First-principles data

Calculations on monoclinic MnOsO4 (#14) with r²SCAN yield a calculated band gap E_g of 0.2 eV.
With r²SCAN, we obtain for trigonal MgIn2S4 (magnesium thioindate) (#156) an energy relative to competing phases of 80 meV per atom.
Calculations on orthorhombic ZrFe6Al6 (#71) with r²SCAN yield a magnetic moment per atom of 0.9 μ_B/atom.
With r²SCAN, we obtain for CaIrAs (P213) an atomic volume of 22 Å³/atom.
With r²SCAN, we obtain for tetragonal ThIr4B4 (#86) a crystallographic density D_x of 14.71 g/cm3, a cohesive energy of 7.21 eV atom⁻¹ and a D(E_F) of 0.30 per eV per atom.
With GW (G0W0@r²SCAN), we obtain for monoclinic KSc2InSe4 (#10) (start: r²SCAN) a calculated band gap E_g of 1.6 eV.
With r²SCAN, we obtain for antiperovskite Sr3PbO (Pm-3m) a magnetic moment per atom of 0.0 μ_B/atom.
Calculations on monoclinic OsOBr (#13) (spin polarisation off) with r²SCAN+rVV10 yield a heat of formation of -0.2 eV atom⁻¹.
Calculations on orthorhombic IrTaO4 (#74) with r²SCAN yield a magnetic moment per atom of 0.0 μ_B/atom.
With r²SCAN+rVV10, we obtain for CsNaTiS3 (Cmcm) an atomic volume of 26 Å³/atom.
Calculations on rhombohedral NaTi2O2 (#166) (element: Ti) with PET-MAD, harmonic (on a structure that the potential relaxed and DFT didn't) yield a lowest Γ-point optical phonon frequency from a machine-learned potential (negative if imaginary) of 149 1/cm, a ML-potential frequency of the top Gamma-point phonon excluding the LO shift of 629 1/cm, a lowest phonon frequency at cell-doubling wavevectors from a machine-learning potential (negative if imaginary) of 72 1/cm, a MLIP minimum phonon frequency ω_min (negative if imaginary, otherwise 0) of 0 1/cm, a maximum phonon frequency (machine-learning potential) of 629 1/cm and a mean phonon frequency ⟨ω⟩ (MLIP) of 309 1/cm.
With r²SCAN+U, we obtain for tetragonal Tl2MnF6 (#129) an atomic volume of 17 Å³/atom.
With r²SCAN+U, we obtain for fresnoite-type Ba2VSi2O8 (remark: the magnetic order is undecided) a magnetic moment per atom of 0.0 μ_B/atom.
With optB86b-vdW, we obtain for PbBrF (P4/nmm) an atomic volume of 22 Å³/atom. When PbBrF (P4/nmm) is measured, the volume is 22.10 Å³/atom (diffraction).
With r²SCAN, we obtain for tetragonal NaNi2S2 (#139) a heat of formation of -0.6 eV atom⁻¹.
Calculations on tetragonal K4AsI (#141) with r²SCAN yield an atomic volume of 44 Å³/atom.
With r²SCAN+rVV10, we obtain for orthorhombic TlCdBr3 (#62) a crystallographic density D_x of 6.28 g/cm3, an energy relative to competing phases of -16 meV per atom and a cohesive energy of 2.66 eV atom⁻¹.
Calculations on tetragonal Ru2Sn3 with r²SCAN yield a heat of formation of -0.2 eV atom⁻¹.
Calculations on Mg3Ni2Sb (Fmm2) with GGA-PBE yield a width of the central 80% of the occupied Ni d states of 1.89 eV.
With AFQMC on cohesion (with the RPA's size correction), we obtain for zinc-blende AlP (F-43m) an E_coh (AFQMC) of 4.32 eV atom⁻¹ and a fraction of the cohesive energy due to electron correlation of 38 %. Experiment gives it a cohesive energy of 4.31 eV per atom (with the zero-point energy taken out).
Calculations on tetragonal RbKLaNbO5 (#129) with r²SCAN yield an atomic volume of 17 Å³/atom.
Calculations on orthorhombic KAuCO3 (#65) with HSE06+D3 yield a magnetic moment per atom of 0.0 μ_B/atom.
Calculations on monoclinic TaI3Br (#6) with HSE yield a calculated band gap E_g of 1.5 eV.
With HSE, we obtain for orthorhombic KPbF3 (#63) a calculated minimum direct band gap of 5.21 eV.
Calculations on rhombohedral Fe3AlC (#166) with r²SCAN yield a heat of formation of 0.0 eV atom⁻¹.
With r²SCAN, we obtain for WCo2Ni (Ama2) a crystallographic density D_x of 12.97 g/cm3, an energy relative to competing phases of 65 meV per atom, a cohesive energy of 5.48 eV atom⁻¹ and a D(E_F) of 0.48 per eV per atom.
Calculations on LaMnAl3 (I-4m2) with r²SCAN yield a magnetic moment per atom of 0.8 μ_B/atom.
With r²SCAN, we obtain for Cs5VP2Br2 (P42/mmc) an atomic volume of 39 Å³/atom.
With r²SCAN+U, we obtain for β-tellurium(VI) oxide a magnetic moment per atom of 0.0 μ_B/atom.
Calculations on monoclinic NbTeI3 (#13) with HSE yield a calculated minimum direct band gap of 1.28 eV.
With r²SCAN, we obtain for LiAlS2 (F-43m) a magnetic moment per atom of 0.0 μ_B/atom.
With r²SCAN, we obtain for trigonal MgHfFe3Ge (#164) a crystallographic density D_x of 8.36 g/cm3, an energy relative to competing phases of 76 meV per atom, a cohesive energy of 4.54 eV atom⁻¹ and a D(E_F) of 0.48 per eV per atom.